DFT results

Q: What does MACE-MPA-0 (machine-learned potential) give for tetragonal MnWB (P4/mbm) (remark: without LO-TO splitting)?
A: The top zone-centre optical mode is 583 cm^-1.

Q: What does r2SCAN+rVV10 give for triclinic C4H10N4O2 (P-1) (external pressure of 2 GPa) (remark: doubtful)?
A: The harmonic average of the effective mass of holes over crystal directions is 4.986 m_0.

Q: What does r2SCAN-L give for tetragonal MgLaAgGa2 (I-4m2)?
A: The E_f is -0.48 eV/atom.

Task: estimate the PET-MAD-S 1.6+D3(BJ) (machine-learned potential) result for monoclinic AuCl3 (gold trichloride) (P2_1/c) (uniaxial strain ε = -1.5% along [100]).
Answer: mean atomic volume 25.3 Å³ per atom
Experiment gives unstrained AuCl3 (P21/c) a volume of 26.81 Å³/atom (diffraction).